First-principles data

formula & space group & case & theory & remark & maximum zone-center phonon frequency (no LO-TO splitting) [cm⁻¹] & measured \\
\hline
Al1 Ga1 Li2 O4 & I4̄ & - & hybrid DFT (HSE06) & without LO-TO splitting & 743 & - \\
La4Hf & R-3m & at 2 GPa & DFT-PBEsol & without LO-TO splitting & 110 & - \\
HfIr2B2 & I4/mmm & - & BEEF-vdW & without LO-TO splitting & 634 & - \\
Pt1 S2 Se2 Ti1 & P3̄m1 & at p = 4.5 GPa & HSE06+D3(BJ) & without LO-TO splitting & 376 & - \\
Ag2HgGeS2Te2 & C2 & - & MACE-MPA-0 (machine-learned potential) & without LO-TO splitting & 300 & - \\
Cu1 Ir1 Sr1 Zn1 & R3m & - & PET-OMAD-S (machine-learned potential) & without LO-TO splitting & 244 & - \\
In1 O6 Y1 Zn3 & R3m & - & DFT (r2SCAN) & without LO-TO splitting & 705 & - \\
HfTiZnIn & P4mm & -1.2% biaxial strain in the (001) plane & hybrid DFT (HSE06) & without LO-TO splitting & 217 & - \\
Cs2KCuF6 & Fm-3m & - & DFT (LDA) & without LO-TO splitting & 502 & - \\
Cu1 S7 Sn1 Y3 & P6₃ & - & DFT (r2SCAN) & without LO-TO splitting & 388 & - \\
WGe2 & I4/mmm & +0.5% uniaxial strain along [110] & hybrid DFT (HSE06) & without LO-TO splitting & 283 & - \\
TaVIn & Imma & - & MACE-MPA-0 (machine-learned potential) & without LO-TO splitting & 322 & - \\
In1 Pd3 & Pm3̄m & +2% uniaxial deformation along [001], cell otherwise fixed & DFT-PBEsol & without LO-TO splitting & 196 & - \\
Pb3HgSTe3 & R3m & - & DFT-PBEsol & without LO-TO splitting & 180 & - \\
Cu5 Si1 & P6̄2m & - & hybrid DFT (HSE06) & without LO-TO splitting & 277 & - \\
Be3 Se5 Zn2 & R3m & in the unit cell of Be₃Zn₂S₅ & DFT-PBEsol & without LO-TO splitting & 656 & - \\
RbNaTeCl6 & P312 & -3.6% uniaxial strain along [1-100], other dimensions held & DFT-PBEsol & without LO-TO splitting & 279 & - \\
Hf2 S2 Se4 Zr1 & P3m1 & - & HSE06+D3(BJ) & without LO-TO splitting & 341 & - \\
Cd1 Cl6 Na1 Sc1 & P3 & - & DFT-PBEsol & without LO-TO splitting & 293 & - \\
Ge4 Se4 Sn1 Te1 & R3m & biaxial ε_∥ = -0.75%, (0001) plane & DFT (r2SCAN) & without LO-TO splitting & 208 & - \\
Cd1 S1 Te2 Zn2 & I4̄m2 & +3% uniaxial deformation along [001], cell otherwise fixed & vdW-DF-C09 & without LO-TO splitting & 267 & - \\
GeSSe & P3m1 & on the lattice of HfSSe & r²SCAN+D3(BJ) & without LO-TO splitting & 348 & - \\
Rh1 Ta1 & Pmma & in the unit cell of MoRh & hybrid DFT (HSE06) & without LO-TO splitting & 257 & - \\
Zr2As & I4/mmm & +1% uniaxial strain along [001] & DFT (r2SCAN) & without LO-TO splitting & 283 & - \\
RbBe2BO3F2 & R32 & - & r²SCAN+D3(BJ) & without LO-TO splitting & 1309 & - \\
Ga1 N8 Sc6 Y1 & Cmmm & - & DFT (r2SCAN) & without LO-TO splitting & 648 & - \\
N4 Sc3 Ti1 & Cmmm & - & MACE-MPA-0 (machine-learned potential) & without LO-TO splitting & 639 & - \\
S2 V1 & P6₃/mmc & in the unit cell of NbS₂ & HSE06+D3(BJ) & without LO-TO splitting & 441 & unstrained S2 V1 (P-3m1): highest zone-centre phonon = 390 cm⁻¹ (powder, 5 K, far-infrared absorption in a CsI pellet) \\
Rb2Li2PbO4 & C2/m & - & MACE-MPA-0 (machine-learned potential) & without LO-TO splitting & 535 & - \\
2H-TaSe₂ & P6₃/mmc & uniaxial strain ∥ [11̄00]: -1.6% & HSE06+D3(BJ) & without LO-TO splitting & 288 & - \\
Au1 Cu2 Zn1 & I4/mmm & - & PET-OMAD-S (machine-learned potential) & without LO-TO splitting & 201 & - \\
F6 Rh1 Tl1 & R3̄ & - & PET-MAD-S 1.6+D3(BJ) (machine-learned potential) & without LO-TO splitting & 537 & - \\